tetragonal ordered Cs0.25Rb0.5K0.25H in P4/mmm, tetragonal, (001) biaxial strain, ε = -4.5% by r²SCAN => atomic volume 25.6 Å³/atom
monoclinic LiAsF6 in C2/m, monoclinic by PET-MAD-S 1.6 (machine-learned potential) (remark: without LO-TO splitting) => highest Γ-point phonon frequency 678 cm-1; vs measured: LiAsF6 (R-3): highest zone-centre phonon 712 cm⁻¹ (powder, infrared absorption)
tetragonal ordered Sn0.5Ge1.5Pb3 in I-4m2, tetragonal by PBEsol => E_form 0.28 eV per atom
orthorhombic InCaCl3 in Cmcm, orthorhombic by TASK => harmonic mean of the directional hole effective masses 1.785 m_0